In the lab, CsGaSe3 (P21/c) shows an optical gap of 2.17 eV (at an unstated temperature, by diffuse reflectance, on a powder). Within HSE06, CsGaSe3 (P21/c) is found to have a theoretical least direct gap of 2.80 eV.
Within HSE06, tetragonal MgBeTe2 (I-42d) is found to have a theoretical least direct gap of 2.86 eV and a theoretical band gap with spin-orbit coupling of 2.57 eV.
Within HSE06, tetragonal AgCuHgSnS4 (I-4) is found to have a theoretical least direct gap of 0.75 eV.
Within HSE06, Cu2InAlS4 (I-4) is found to have a theoretical least direct gap of 2.07 eV and a theoretical band gap with spin-orbit coupling of 2.05 eV.